First-principles data

Task: estimate the DFT-PBE result for K4Ni7In2 (space group R-3m).
Answer: enthalpy of formation 0.4 eV/atom

Q: What does AM05 give for a two-dimensional (2D) nanosheet of PdPtS2Se2 (+1.6% biaxial strain in its plane)?
A: The directionally averaged hole effective mass (harmonic mean) is 1.744 mₑ, the strain energy is 5.821 meV atom⁻¹ and the mean in-plane 2D stress (positive = tensile) is 2.137 N/m.

Q: What does MACE-MPA-0 (machine-learned potential) give for SrGdCuO4 (space group I4mm)?
A: The Voigt–Reuss–Hill shear modulus is 61.46 GPa, the modulus of elasticity (Hill average) is 159.8 GPa, the C11 is 216.4 GPa, the C12 is 56.52 GPa, the C13 is 112.1 GPa and the C33 is 218.9 GPa.

Q: What does DFT-PBE give for cubic PtSiZr (space group F-43m, no. 216)?
A: The static dielectric constant is 20.

Q: What does DFT-r2SCAN give for calcite (CCaO3) (+1.6% biaxial strain in the (0001) plane)?
A: The volume per atom is 12 Å^3/atom.
Experimentally, unstrained CCaO3 (R-3c) has a volume of 12.26 Å³/atom (diffraction).

Q: What does DFT-PBE give for orthorhombic AgBi2Cu2Ni3 (space group Pmm2, no. 25) (-0.8% uniaxial strain along [010])?
A: The electronic DOS in a window of about ±0.2 eV centered on the Fermi energy is 0.629 states/eV per atom, the strain energy is 0.193 meV atom⁻¹ and the applied uniaxial stress (σ > 0 for tension) is -0.339 GPa.

Task: estimate the PET-OMat-S (machine-learned potential) result for monoclinic GeNi3PdSi3 (space group Pm, no. 6).
Answer: lowest zone-center optical phonon frequency (negative if imaginary) 119.8 cm^-1

Q: What does GFN1-xTB (tight binding) give for W3NbS7Se (space group P3m1)?
A: The volume per atom is 17 Å^3/atom.

Task: estimate the PBE+U result for tetragonal F6KNi2Rb (space group P4/mmm, no. 123).
Answer: enthalpy of formation -2.7 eV/atom

Task: estimate the DFT-r2SCAN result for tetragonal Ge2PbSi (space group P-4m2, no. 115).
Answer: C33 94.17 GPa, C44 41.58 GPa, Poisson's ratio ν_H in the Hill approximation 0.247, polycrystalline P-wave velocity 4.168 km/s, isotropic aggregate V_S 2.416 km/s and Θ_D (elastic) 269.6 K

Q: What does WC give for cubic Si (space group Ia-3, no. 206)?
A: The volume per atom is 18 Å^3/atom.
In the lab, it shows a volume of 18.26 Å³/atom (diffraction).

Q: What does DFT-HSE06 give for orthorhombic Ge7Si (space group Amm2, no. 38)?
A: The calculated E_g is 0.6 eV.

Q: What does PBE+D3(BJ) give for monoclinic NbO2S2Ta (space group Cm, no. 8)?
A: The d_min(Ta–first shell) is 2.029 Å and the longest Ta bond length in the first coordination shell is 2.123 Å.

Task: estimate the DFT (LDA) result for monoclinic PtS2Se2Zr (space group P2/m, no. 10) (remark: doubtful: the gap is so narrow that the bands may be inverted).
Answer: directionally averaged hole effective mass (harmonic mean) 0.464 mₑ

Q: What does DFT-PBE give for monoclinic MnO8Ru3 (space group C2/m, no. 12) (+3% biaxial strain in the (001) plane)?
A: The magnetization M is 0.2 μ_B/atom.

Q: What does r²SCAN+rVV10 give for hexagonal HfNi6Zr (space group P-6m2, no. 187)?
A: The electronic DOS in a window of about ±0.2 eV centered on the Fermi energy is 0.233 states/eV per atom.

Task: estimate the DFT (LDA) result for Ti4C3 (space group R-3m).
Answer: calculated E_g 0.0 eV

Task: estimate the DFT-PBEsol result for monoclinic CoCrO4Pt2 (space group C2/m, no. 12).
Answer: lattice parameter a 12.12 Å, unit cell dimension b 2.856 Å, cell length c 4.891 Å, ρ_calc 11.19 g/cm³, average distance from each atom to its closest neighbor 1.933 Å and conventional-cell β 98.00 °

Task: estimate the DFT-r2SCAN result for γ-N4Si3 (space group Fd-3m, no. 227) (remark: doubtful).
Answer: directionally averaged hole effective mass (harmonic mean) 0.755 mₑ

Q: What does DFT-PBE give for trigonal H3ISr2 (space group P-3m1, no. 164) (-1% uniaxial strain along [1-100])?
A: The static dielectric constant is 12.

Q: What does PBE+D3(BJ) give for WMoN2Cl2 (space group P-6m2) (at 5 GPa)?
A: The volume per atom is 13 Å^3/atom.

Q: What does rev-vdW-DF2 give for galena (PbS) (space group Fm-3m, no. 225) (+2.4% uniaxial strain along [001], other dimensions held)?
A: The directionally averaged hole effective mass (harmonic mean) is 0.145 mₑ.
When unstrained PbS (Fm-3m) is measured, the hole mass is 0.1 m_e.

Q: What does PET-OMat-S (machine-learned potential) give for trigonal AlAsB2Sb2 (space group P3m1, no. 156)?
A: The bulk modulus B_0 is 83 GPa.

Task: estimate the DFT (LDA) result for NaMgP (space group P63mc) (+2.25% biaxial strain in the (0001) plane, other dimensions held).
Answer: lowest zone-center optical phonon frequency (negative if imaginary) 63.82 cm^-1